{"compound": "Mn3Co3AsSb2", "space_group": "P-62m", "method": "GGA-PBE", "net spin moment [Bohr magnetons per atom]": 1.06}
{"compound": "bismuth chromite", "space_group": "No. 155", "method": "HSE", "computed maximum bandgap in the neighbourhood of the Fermi energy [eV]": 2.230, "computed ε(lowest unoccupied) − ε(highest occupied) [eV]": 2.230, "largest local spin magnetic moment μ_spin [μB]": 2.941, "lab value": "BiCrO3 (monoclinic distorted perovskite, C2/c): band gap = 1.4 eV (powder, soft X-ray emission and absorption), ordered moment = 2.55 μB (powder, for Cr, neutron diffraction)"}
{"compound": "lithium bismuthide", "space_group": "No. 194", "system": "(0001) slab, d_slab = 4.2 Å", "method": "SCAN", "computed band gap E_g [eV]": 1.09, "lab value": "bulk Li3Bi (Fm-3m): band gap = 0.7 eV (thermal gap)"}
{"compound": "chromium monosilicide", "space_group": "No. 198", "system": "(001) slab, d_slab = 4.5 Å", "method": "GGA-PBEsol", "remark": "doubtful", "density of electronic states g(E) within roughly 0.2 eV on either side of the Fermi level [states/eV per atom]": 0.570}